Computed values

Q: What does PBEsol give for Al$_{2}$Te$_{2}$Se (I4$_{1}$md)?
A: The theoretical bandgap energy is 1.5 eV.

Task: estimate the r2SCAN+D3(BJ) result for As$_\text{Te}$ (next to 3 Cd and 1 Mg) in Mg$_{3}$Cd$_{3}$S$_{4}$Te$_{2}$ (P3m1) (1 out of 8) (remark: doubtful: the moment doesn't fit the electron count, so bands are partly filled on this k-mesh).
Answer: net magnetic moment of the simulation cell (spin only) 0.556 μB and highest spin moment of any atom 0.169 μB

Q: What does r2SCAN give for neutral Si$_\text{S}$ in Sc$_{3}$SiS$_{2}$ (Immm) (supercell size: 30 atoms)?
A: The density of states N(E) averaged over approximately E$_{F}$ ± 0.4 eV is 0.247 states/eV per atom.

Task: estimate the HSE12 result for the Rb$_{3}$TaSe$_{2}$Po$_{2}$(110) surface (Fmm2) (8.5 Å thin film) (remark: doubtful: it includes the strain energy of another functional's geometry).
Answer: E$_{surf}$ 0.1 J/m^2

Task: estimate the LAK result for SbH$_{4}$I (P4/nmm).
Answer: hole eff. mass (directional harmonic avg.) 0.896 m0

Q: What does OFR2 give for the (010) surface of PdSe2 (Pa-3) (15.0 Å film) (remark: doubtful: it includes the strain energy of another functional's geometry)?
A: The E$_{surf}$ is 0.3 J/m^2.

Q: What does r2SCAN give for Co$_{4}$IrPtPd$_{2}$Si$_{4}$ (I$\bar{4}$2m)?
A: The mean atomic volume is 14 Å^3/atom.

Q: What does LDA give for the In$_{2}$AsSb(110) surface (I$\bar{4}$2d) (8.9 Å thin film) (remark: doubtful: it includes the strain energy of another functional's geometry)?
A: The E$_{surf}$ is 0.6 J/m^2.

Q: What does r2SCAN give for the ScPtAgIn(110) surface (F$\bar{4}$3m) (4.7 Å thin film)?
A: The E$_{surf}$ is 1.1 J/m^2.

Task: estimate the HSE06 result for N$_\text{C}$ (next to 6 Ti) in Ti$_{2}$W$_{2}$AlC$_{3}$ (P$\bar{6}$m2) (16.7% N doping).
Answer: density of states N(E) averaged over approximately E$_{F}$ ± 0.4 eV 0.378 states/eV per atom

Task: estimate the HSE06 result for neutral Al$_\text{As}$ in Ti$_{6}$AlAs$_{2}$ (P31m) (supercell size: 27 atoms).
Answer: density of states N(E) averaged over approximately E$_{F}$ ± 0.4 eV 0.475 states/eV per atom

Task: estimate the r2SCAN result for the NaIrS$_{2}$(11$\bar{2}$0) surface (P$\bar{3}$m1) (5.4 Å thin film).
Answer: average nearest-neighbor distance ⟨d$_{NN}$⟩ 2.420 Å, slab thickness between the outermost nuclei 3.970 Å and shortest interatomic distance 2.271 Å

Task: estimate the PBEsol result for Sb$_\text{Te}$ (site 3 of 4) in MgCd$_{5}$S$_{2}$Te$_{4}$ (P3m1) (1 out of 12) (remark: doubtful: the moment doesn't fit the electron count, so bands are partly filled on this k-mesh).
Answer: net magnetic moment of the simulation cell (spin only) 0.522 μB and highest spin moment of any atom 0.113 μB

Task: estimate the PBEsol result for the SrIn$_{2}$I$_{4}$(001) surface (C2/m) (16.4 Å thin film).
Answer: E$_{surf}$ 0.1 J/m^2

Task: estimate the HSE03 result for Zr3Ta2WC6 (P1).
Answer: density of states N(E) averaged over approximately E$_{F}$ ± 0.4 eV 0.264 states/eV per atom

Q: What does PBEsol give for CrNi$_{3}$Te$_{4}$ (P$\bar{4}$3m)?
A: The density of states N(E) averaged over approximately E$_{F}$ ± 0.4 eV is 0.756 states/eV per atom, the spin polarisation near the Fermi level is -13.23 % and the highest spin moment of any atom is 1.165 μB.

Task: estimate the PBEsol result for the (11-20) surface of YZnAsO (R-3m) (7.8 Å film).
Answer: valence band maximum below the vacuum level 4.2 eV

Task: estimate the PET-OMat-S (machine-learned potential) result for neutral Ni$_\text{B}$ in HfNi$_{2}$B$_{2}$ (I4/mmm) (25-atom simulation cell, with respect to the elemental phases).
Answer: defect formation energy 1.4 eV

Q: What does DD-r2SCANH give for CaAlSiN$_{3}$ (P2$_{1}$)?
A: The theoretical largest energy gap near the Fermi level is 5.628 eV and the theoretical highest occupied to lowest unoccupied eigenvalue gap is 5.628 eV.
Experiment gives CaAlSiN3 (alloy, Cmc21) a band gap of 5.0 eV.

Q: What does MACE-MPA-0 (machine-learned potential) give for Co$_{7}$Ge$_{3}$ (C2/m)?
A: The Hill shear modulus is 62.16 GPa, the Young's modulus (Voigt–Reuss–Hill average) is 168.9 GPa, the ν$_{H}$ is 0.358, the polycrystalline longitudinal elastic wave velocity v$_{l}$ is 5.572 km s⁻¹, the S-wave velocity of the polycrystalline material is 2.618 km s⁻¹ and the Debye temperature Θ$_{D}$ from the average sound velocity is 388.2 K.

Q: What does r2SCAN+SOC give for the ScZrTiAl(100) surface (P4/nmm) (4.2 Å thin film)?
A: The work function is 3.3 eV.

Q: What does PBEsol give for F$_\text{O}$ in CrSnO$_{2}$ (R$\bar{3}$m) (1 out of 14)?
A: The spin polarisation near the Fermi level is 19.88 %, the net magnetic moment of the simulation cell (spin only) is 20.65 μB and the highest spin moment of any atom is 2.566 μB.

Q: What does r2SCAN+SOC give for Ta substituting for Nb in Nb2Pd9Bi (P4/mmm) (1 in 4)?
A: The density of states N(E) averaged over approximately E$_{F}$ ± 0.4 eV is 0.624 states/eV per atom.

Task: estimate the r2SCAN result for CsInBr$_{3}$ (P$\bar{1}$).
Answer: ΔH$_{f}$ -1.5 eV per atom

Task: estimate the PBEsol result for Ta$_{3}$NbW$_{8}$ (Cm).
Answer: ΔH$_{f}$ -0.1 eV per atom

Task: estimate the MACE-MPA-0 (machine-learned potential) result for neutral O$_\text{i}$ in LaCu$_{7}$O$_{12}$ (Im$\bar{3}$) (40-atom simulation cell, with respect to the elemental phases).
Answer: defect formation energy 2.0 eV

Task: estimate the r2SCAN+D3(BJ) result for the BaO$_{3}$(010) surface (Aea2) (10.7 Å thin film).
Answer: valence band maximum below the vacuum level 4.7 eV

Q: What does PBEsol give for the (110) surface of Hf2NiAg3 (P4mm) (4.8 Å film)?
A: The average nearest-neighbor distance ⟨d$_{NN}$⟩ is 2.665 Å, the slab thickness between the outermost nuclei is 2.628 Å and the shortest interatomic distance is 2.429 Å.

Task: estimate the r2SCAN+D4 result for neutral V$_\text{Ga}$ (site 3 of 4) in Ga$_{4}$Al$_{2}$N$_{5}$P (Cm) (supercell size: 36 atoms) (remark: doubtful).
Answer: theoretical largest energy gap near the Fermi level 0.825 eV

Task: estimate the PBEsol result for a neutral Cu vacancy in LaCu4Al8 (Immm) (26-atom cell, from the pure elements).
Answer: defect formation energy 1.1 eV

Task: estimate the PBEsol+D3(BJ) result for neutral V$_\text{Ga}$ (site 3 of 4) in Ga$_{4}$Al$_{3}$P$_{4}$As$_{3}$ (Imm2) (28-atom simulation cell, with respect to the elemental phases) (remark: doubtful: it includes the strain energy of another functional's geometry).
Answer: defect formation energy 4.0 eV

Q: What does HSE06 give for Te$_\text{At}$ in GeBrAt (P3m1) (1 out of 9)?
A: The theoretical largest energy gap near the Fermi level is 2.121 eV and the theoretical highest occupied to lowest unoccupied eigenvalue gap is 0.000 eV.